Formula	Space group	Case	Functional	Volume [Å3/atom]	measured
2H-tungsten diselenide	-	-	r2SCAN+rVV10	20.8	volume = 20.15 Å³/atom (diffraction)
In$_2$Nb$_3$Hf	P1	(001) biaxial strain, ε = -1%	SevenNet-l3i5 (machine-learned potential)	19.9	-
BaNb2O6	Pmma	-0.8% biaxial strain in the (010) plane	PET-MAD-S 1.6+D3(BJ) (machine-learned potential)	13.7	unstrained BaNb2O6 (P21/c): volume = 13.86 Å³/atom (diffraction)
NiCa$_3$O$_4$	R-3c	-	PBEsol	12.8	-
PbGeTeO$_6$	P312	-	PBEsol	13.7	-
Heusler AlNi$_2$Ti	-	-	LDA	12.0	-
Al$_3$B$_2$As$_5$	Imm2	-	PBEsol	18.9	-
ZnCo$_3$Mn$_5$Nb$_3$	P3m1	under uniaxial strain of -1.5% in the [0001] direction	PET-OMat-S (machine-learned potential)	12.7	-
B4P2NSb	P3m1	-	GFN1-xTB (tight binding)	11.8	-
NiMo$_2$	I4/mcm	(001) biaxial strain, ε = -1.6%	EAM (force field)	13.9	-
Zn$_4$S$_2$SeTe	Aem2	-	Stillinger-Weber (force field)	22.9	-
VCdNaO$_4$	Cmcm	-	PBE+U	14.1	volume = 13.19 Å³/atom (diffraction)
C$_5$H$_5$Cl$_3$Zr	P2$_1$/m	at 1.5 GPa	rVV10	13.4	-
C$_{16}$H$_{28}$CuN$_2$O$_2$	C2/c	(100) biaxial strain, ε = -1.5%	rVV10	8.5	unstrained C16H28CuN2O2 (C2/c): volume = 9.14 Å³/atom (173 K, diffraction)
Co$_4$TiZrSc$_2$	P4/mmm	-	PBEsol	14.4	-
Mg2AuInS4	Fmm2	-	AM05	23.6	-